Simulation summary

According to DFT (LDA), Ge2TeSe [Pmc2_1] (uniaxially strained by -2.4% along [100]) has a calculated energy gap of 0.29 eV.
According to DFT-PBEsol, intermetallic LaPd2In [P6_3/mmc] (2 GPa) has a calculated energy gap of 0.00 eV.
At the GW (G₀W₀@PBE) level, the indium gallium nitride InGaN2 [P-4m2] shows a calculated energy gap of 0.90 eV. Experiment gives In0.5Ga0.5N (alloy, wurtzite, P63mc) a band gap of 1.75 eV (film, 295 K, optical absorption).
At the DFT-PBEsol level, MnP-type PtGe [Pnma] (-2.4% biaxial strain in the (001) plane) shows a calculated energy gap of 0.00 eV. Experimentally, unstrained PtGe (Pnma) has a band gap of 0 eV (a metal, no gap).